Simulation summary

HfZr3O8 (space group Immm), (010) surface, 6.9 Å film
functional: PET-OMAD-S (machine-learned potential)
surface energy: 0.81 J/m2

Cd3Hg3S5Se (space group P3m1), substitutional bismuth on the sulfur site (Bi_S) (site 1 of 5), 20% Bi doping
functional: PBEsol+D3(BJ)
computed gap between filled and empty levels: 0.000 eV

HfNF (110) (space group F-43m), film 5.4 angstroms in thickness
functional: HSE06@PBE
ionization potential: 5.71 eV

K5AuP2 (space group P6_3/mmc)
functional: revPBE
volume: 34.9 Å³/atom
experimental value: volume = 32.18 Å³/atom (diffraction)

HfTiGe2 (010) (space group Amm2), film 5.7 angstroms in thickness
functional: vdW-DF2
work function: 4.00 eV

PtSeTe (space group P3m1), substitutional bromine on the selenium site (Br_Se), substitution level 1/9
functional: PBE
remark: doubtful: it includes the strain energy of another functional's geometry
substitution energy: 0.32 eV

Ta3NbS8 (space group Pmm2), neutral tantalum vacancy (V_Ta) (site 1 of 3), 24 atoms per supercell, pure elements as reference
functional: MACE-MPA-0 (machine-learned potential)
remark: doubtful: it includes the strain energy of another functional's geometry
formation energy: 5.52 eV

In2SeS, substitutional antimony on the selenium site (Sb_Se) in a sheet, 25% Sb doping
functional: PBE
computed widest gap near the Fermi level: 1.059 eV
computed gap between filled and empty levels: 0.000 eV

R8 Ge (space group R-3), (11-20) surface, 7.4 Å film, hydrogen-capped
functional: PBE
electron affinity: 3.49 eV

HgTe (space group F-43m), (110) surface, 7.1 Å film
functional: HSE06
computed band gap: 1.32 eV
experimental value: bulk HgTe (F-43m): band gap = 0 eV (a semimetal, at an unstated temperature)

InAlPAs (11-20) (space group P3m1), film 8.2 angstroms in thickness
functional: PBE
surface energy: 0.51 J/m2

NbWMoSi6 (space group Fmm2), neutral B interstitial, 27-atom cell, from the pure elements
functional: PBEsol
remark: doubtful: it includes the strain energy of another functional's geometry
formation energy: 0.89 eV

δ-TiH2
functional: r2SCAN
density of states within about 0.2 eV of the Fermi level: 0.562 states/eV per atom
mean Fermi velocity: 1.952 10⁵ m/s

Ga4TeSeS2 (space group P3m1), neutral gallium vacancy (V_Ga) (site 3 of 4), 32 atoms per supercell, pure elements as reference
functional: LDA
remark: doubtful: it includes the strain energy of another functional's geometry
formation energy: 3.05 eV

Hf2SSe2Te (space group Pm), sheet, 3 layers
functional: PBE+D3(BJ)
mean distance to the nearest neighbour: 2.636 Å
height between the outermost atoms: 16.12 Å
mean spacing of the layers: 6.314 Å

CuHFCl (space group R3m), isolated sheet, 2-layer-thick film
functional: PBE+D3(BJ)
remark: doubtful
cleavage energy: 0.80 J/m2